At the r²SCAN level, AlCu₄Mg₃ (P4/mmm, No. 123) shows a mass per unit volume of 5.056 g/cm³, an avg. NN distance rNN of 2.634 Å, a lattice constant a of 3.030 Å, a c lattice constant of 12.66 Å and an average Cu-site bond length (first coordination sphere) of 2.767 Å. According to r²SCAN, Rh₄TiIn₃ (P4/mmm, No. 123) has a mass per unit volume of 10.43 g/cm³, an avg. NN distance rNN of 2.733 Å, a lattice constant a of 4.334 Å, a c lattice constant of 6.812 Å and a mean distance d_avg of the 8 nearest atoms from the In site of 2.772 Å. At the r²SCAN level, TiSi4C5 (Imm2) shows a mass per unit volume of 3.364 g/cm³, an avg. NN distance rNN of 1.897 Å, a lattice constant a of 3.116 Å, a unit-cell parameter b of 15.78 Å, a c lattice constant of 4.423 Å and a mean distance d_avg of the 4 nearest atoms from the Ti site of 2.024 Å. According to r²SCAN, Cd3Sn3Bi2AsSb3 (Cm) has a mass per unit volume of 6.155 g/cm³, an avg. NN distance rNN of 2.759 Å, a lattice constant a of 8.038 Å, a unit-cell parameter b of 13.94 Å, a c lattice constant of 7.934 Å and an angle between the a and c axes of the conventional cell of 109.7 degrees. At the r²SCAN level, AlGaIn₃N₅ (R3m, No. 160) shows a mass per unit volume of 6.204 g/cm³, an avg. NN distance rNN of 2.024 Å, a lattice constant a of 3.369 Å, a c lattice constant of 41.77 Å and a mean distance d_avg of the 4 nearest atoms from the N site of 2.074 Å. According to r²SCAN, Hg4SeTe3 (P3m1) has a mass per unit volume of 7.711 g/cm³, an avg. NN distance rNN of 2.783 Å, a lattice constant a of 4.578 Å, a c lattice constant of 15.00 Å and a mean distance d_avg of the 4 nearest atoms from the Se site of 2.736 Å. When Au5Ba (P6/mmm) is measured, a = 5.69, c = 4.542 Å (diffraction). At the r²SCAN level, Au₅Ba (P6/mmm, No. 191) shows a mass per unit volume of 13.90 g/cm³, an avg. NN distance rNN of 2.907 Å, a lattice constant a of 5.881 Å, a c lattice constant of 4.476 Å and an average bond length from Au to its 6 closest atoms of 2.835 Å. At the r²SCAN level, InB₄N₃As₂ (R3m, No. 160) shows a mass per unit volume of 5.288 g/cm³, an avg. NN distance rNN of 1.703 Å, a lattice constant a of 3.136 Å, a c lattice constant of 38.70 Å and an average B-site bond length (first coordination sphere) of 1.762 Å. According to r²SCAN, Ni₃RuY₄ (P4/mmm, No. 123) has a mass per unit volume of 6.832 g/cm³, an avg. NN distance rNN of 2.911 Å, a lattice constant a of 3.378 Å, a c lattice constant of 13.48 Å and a mean distance d_avg of the 8 nearest atoms from the Ni site of 2.925 Å. At the GGA-PBEsol level, Zn₂FeMnY₄C₂ (I4/mmm, No. 139) shows a mass per unit volume of 5.884 g/cm³, an avg. NN distance rNN of 2.321 Å, a lattice constant a of 6.921 Å, a c lattice constant of 7.320 Å, an average bond length from Fe to its 2 closest atoms of 1.824 Å and an average bond length from Mn to its 2 closest atoms of 1.836 Å. At the r²SCAN level, Lu3ScS8 (P1) shows a mass per unit volume of 5.412 g/cm³, an avg. NN distance rNN of 2.451 Å, a lattice constant a of 4.804 Å, a unit-cell parameter b of 7.535 Å, a c lattice constant of 8.236 Å and a mean distance d_avg of the 7 nearest atoms from the Sc site of 2.686 Å. At the r²SCAN level, CuHf₃ (P4/mmm, No. 123) shows a mass per unit volume of 12.79 g/cm³, an avg. NN distance rNN of 2.896 Å, a lattice constant a of 3.150 Å, a c lattice constant of 7.836 Å and a mean distance d_avg of the 12 nearest atoms from the Cu site of 2.931 Å. According to rVV10, V₃HfS₃Se₅ (P3m1, No. 156) has a mass per unit volume of 5.390 g/cm³, an avg. NN distance rNN of 2.504 Å, a lattice constant a of 3.496 Å, a c lattice constant of 23.93 Å and a mean distance d_avg of the 6 nearest atoms from the V site of 2.501 Å. At the r²SCAN level, SnCdAsSb (R3m, No. 160) shows a mass per unit volume of 5.608 g/cm³, an avg. NN distance rNN of 2.663 Å, a lattice constant a of 4.476 Å, a c lattice constant of 21.90 Å and a mean distance d_avg of the 4 nearest atoms from the Cd site of 2.718 Å. At the r²SCAN level, IrB (I41md) shows a mass per unit volume of 15.91 g/cm³, an avg. NN distance rNN of 2.211 Å, a lattice constant a of 2.838 Å, a c lattice constant of 10.52 Å and a mean distance d_avg of the 6 nearest atoms from the Ir site of 2.213 Å. According to r²SCAN, Ta2Ru3Al (Cmmm) has a mass per unit volume of 12.85 g/cm³, an avg. NN distance rNN of 2.661 Å, a lattice constant a of 4.373 Å, a unit-cell parameter b of 13.16 Å, a c lattice constant of 3.108 Å and a mean distance d_avg of the 14 nearest atoms from the Ta site of 2.871 Å. At the r²SCAN level, PtTiSi (P6̄2m, No. 189) shows a mass per unit volume of 10.13 g/cm³, an avg. NN distance rNN of 2.492 Å, a lattice constant a of 6.381 Å, a c lattice constant of 3.779 Å and a mean distance d_avg of the 12 nearest atoms from the Pt site of 2.762 Å. According to r²SCAN, YAuZnAl2 (I4mm) has a mass per unit volume of 7.112 g/cm³, an avg. NN distance rNN of 2.658 Å, a lattice constant a of 4.125 Å, a c lattice constant of 11.12 Å and a mean distance d_avg of the 5 nearest atoms from the Au site of 2.554 Å. According to r²SCAN, TiTaN (P4/nmm, No. 129) has a mass per unit volume of 10.67 g/cm³, an avg. NN distance rNN of 2.214 Å, a lattice constant a of 3.062 Å, a c lattice constant of 8.059 Å and an average Ti-site bond length (first coordination sphere) of 2.256 Å. According to r²SCAN, Al₂Cu₃Ta (P4/mmm, No. 123) has a mass per unit volume of 8.770 g/cm³, an avg. NN distance rNN of 2.548 Å, a lattice constant a of 2.901 Å, a c lattice constant of 9.576 Å and an average Cu-site bond length (first coordination sphere) of 2.728 Å. At the HSE level, Zr₂HfCa₃N₆ (C2/m, No. 12) shows a mass per unit volume of 5.963 g/cm³, an avg. NN distance rNN of 2.300 Å, a lattice constant a of 5.703 Å, a unit-cell parameter b of 9.878 Å, a c lattice constant of 5.902 Å and an angle between the a and c axes of the conventional cell of 108.8 degrees. According to r²SCAN, L12 Ir₃Sc (Pm3̄m, No. 221) has a mass per unit volume of 17.05 g/cm³, an avg. NN distance rNN of 2.777 Å, a lattice constant a of 3.927 Å and a mean distance d_avg of the 12 nearest atoms from the Sc site of 2.777 Å. According to r²SCAN, Sn₃Y₄Ge (Cm, No. 8) has a mass per unit volume of 6.172 g/cm³, an avg. NN distance rNN of 2.988 Å, a lattice constant a of 8.921 Å, a unit-cell parameter b of 8.405 Å, a c lattice constant of 6.059 Å and an angle between the a and c axes of the conventional cell of 111.7 degrees. At the r²SCAN level, MgGe₄O₉ (C2, No. 5) shows a mass per unit volume of 4.734 g/cm³, an avg. NN distance rNN of 1.787 Å, a lattice constant a of 7.063 Å, a unit-cell parameter b of 10.54 Å, a c lattice constant of 4.821 Å and an angle between the a and c axes of the conventional cell of 116.3 degrees.